Computed values

At the PBE level, Ge₇Si (Amm2, #38) (shear strain of +6.75% between the [001] and [100] directions) (remark: without LO-TO splitting) shows a highest zone-center phonon of 380 cm⁻¹. At the optB88-vdW level, Ge₂ZrNbO₆ (Pmm2, #25) shows a formation energy of -2.34 eV per atom. At the PET-OMat-S+D3(BJ) (machine-learned potential) level, NaFeN (P6₃mc, #186) ((10-10) in-plane biaxial strain of -1%) shows a lowest optical phonon at the zone centre (negative if imaginary) of 56.62 cm⁻¹. At the r2SCAN level, Ti₂W₂CN (I-4m2, #119) shows a density of states within about 0.2 eV of the Fermi level of 0.744 states/eV per atom. At the PW91 level, beta-silicon carbide ((001) in-plane biaxial strain of -1%) shows a volume of 10.4 Å³ per atom. When unstrained SiC (F-43m) is measured, the volume is 10.35 Å³/atom (diffraction). According to PBEsol, MnFe₂Pd₄Ni₅ (P4mm, #99) has a lattice constant a of 3.711 Å, a lattice constant c of 10.69 Å, a density of 9.992 g/cm³, a mean distance to the nearest neighbour of 2.532 Å, a shortest distance from Fe to its first shell of neighbours of 2.426 Å and a longest distance from Fe to its first shell of neighbours of 2.639 Å. According to r2SCAN, Cd₂ZnSe₃ (I-4m2, #119) has a shear modulus (Hill average) of 19.04 GPa, a Young's modulus (Hill average) of 51.29 GPa, an elastic constant C11 of 86.52 GPa, an elastic constant C12 of 31.12 GPa and an elastic constant C13 of 48.59 GPa. At the HSE06@PBE level, LiHS (Pmc21) shows a calculated smallest direct gap of 4.553 eV. At the HSE06@PBE level, InHF₂ (P4/mmm, #123) ((001) in-plane biaxial strain of +3%) shows a calculated band gap of 2.09 eV. According to SCAN, TiReTe₄ (P-6m2, #187) (remark: doubtful: it includes the strain energy of another functional's geometry) has a formation energy of -0.24 eV per atom. At the PBE level, Mg₂Cd₂HgSe₅ (P3m1, #156) shows a lattice constant a of 4.350 Å, a lattice constant c of 35.23 Å, a density of 4.999 g/cm³, a mean distance to the nearest neighbour of 2.643 Å, a shortest distance from Se to its first shell of neighbours of 2.596 Å and a longest distance from Se to its first shell of neighbours of 2.714 Å. At the PBE level, ZrTiGe2Si2 (F222) shows a longest distance from Si to its first shell of neighbours of 2.951 Å. According to PBE, RuRhCo₂ (C2/m, #12) ((100) in-plane biaxial strain of +2%) has a longest distance from Rh to its first shell of neighbours of 2.683 Å and a strain normal to the (100) plane of -0.961 %. According to PBEsol, rocksalt silver chloride (Fm-3m, #225) (shear strain of +4.5% between the [001] and [110] directions) has a static dielectric constant of 12.3. In experiments on unstrained AgCl (rock salt (B1), Fm-3m), the static permittivity is 12.3 (at 1 MHz). According to LDA, In2GaAlSe6 (R3) (remark: doubtful) has a density of states within about 0.2 eV of the Fermi level of 0.016 states/eV per atom. At the LDA level, PtCu₂ (P-3m1, #164) (remark: doubtful) shows a mean Fermi velocity of 8.344 10⁵ m/s. According to PBE, TiNb2TaC4 (P2/m) (+2.4% biaxial strain in the (100) plane) has a lattice constant a of 5.380 Å, a lattice constant b of 3.218 Å, a lattice constant c of 5.582 Å, a density of 8.471 g/cm³, a mean distance to the nearest neighbour of 2.238 Å and a shortest distance from Ti to its first shell of neighbours of 2.229 Å. At the LDA level, PbPS₃ (P2₁/c, #14) shows an electron effective mass of 0.55 electron masses. At the PET-OMAD-S (machine-learned potential) level, WPb₂ (P6₂22, #180) shows a shear modulus (Hill average) of 39.00 GPa, a Young's modulus (Hill average) of 104.8 GPa, an elastic constant C11 of 153.3 GPa, an elastic constant C12 of 72.89 GPa, an elastic constant C13 of 91.69 GPa and an elastic constant C33 of 194.2 GPa. At the PBEsol level, vanadium dioxide(B) (cell parameters taken from TiO₂) shows a magnetic moment of 0.33 μB per atom. According to r2SCAN, titanium nitride (TiN) (remark: without LO-TO splitting) has a highest zone-center phonon of 523 cm⁻¹. At the PBE+D3(BJ) level, SnSTe (R3m, #160) shows a density of 6.112 g/cm³, a mean distance to the nearest neighbour of 2.839 Å, a lattice constant a of 3.898 Å, a lattice constant c of 17.24 Å and a mean distance from the Sn site to its 6 nearest neighbours of 2.885 Å. At the PBE level, silver antimony selenide (AgSbSe₂) (P4/mmm, #123) (-0.75% [110] uniaxial strain) shows a calculated band gap of 0.00 eV. In experiments on unstrained AgSbSe2 (Fm-3m), the band gap is 0.58 eV (298 K). According to r2SCAN, PbTiN₂ (P4/nmm, #129) ((100) in-plane biaxial strain of -3.6%) has a volume of 13.9 Å³ per atom. According to MACE-MPA-0 (machine-learned potential), CdIn2Se4 (P-42m) (+0.5% biaxial strain in the (001) plane) has an energy relative to the unstrained cell of 0.191 meV/atom and a mean in-plane stress, positive in tension of 0.199 GPa. According to HSEsol, B1 lead selenide (rock-salt (B1) input geometry) has a calculated smallest direct gap of 0.674 eV. In experiments on it, the smallest direct gap is 0.29 eV (rocksalt, 300 K). According to PBE, ZrTiH₂ (Pm, #6) (+1.5% biaxial strain parallel to (001), zero out-of-plane strain) has a density of states within about 0.4 eV of the Fermi level of 0.661 states/eV per atom, an energy relative to the unstrained cell of 4.005 meV/atom and a mean in-plane stress, positive in tension of 3.836 GPa. According to rSCAN, Ta2ReMoP4 (P3m1) has a density of states within about 0.2 eV of the Fermi level of 0.400 states/eV per atom. At the PBEsol+U level, cubic perovskite barium titanate (+2% [001] uniaxial strain) shows a calculated band gap of 2.13 eV. In experiments on unstrained BaTiO3 (Pm-3m), the band gap is 3.41 eV (thermal gap from high-temperature equilibrium conductivity (above 600 C), conductivity minimum vs PO2). At the PBE level, Ru₅Pt₃Ag₂ (Cmmm, #65) (+3% axial strain along [100] at fixed cross-section) shows a mean distance to the nearest neighbour of 2.732 Å, a shortest distance from Pt to its first shell of neighbours of 2.717 Å and a longest distance from Pt to its first shell of neighbours of 2.827 Å. According to LDA, CdZnS2 (P-4m2) (+2% uniaxial strain along [110], other dimensions held) has a mean distance to the nearest neighbour of 2.374 Å, a shortest distance from Cd to its first shell of neighbours of 2.500 Å and a longest distance from Cd to its first shell of neighbours of 2.500 Å. According to HSE06, indium niobate (InNbO₄) (P-4m2, #115) has a calculated smallest direct gap of 3.737 eV.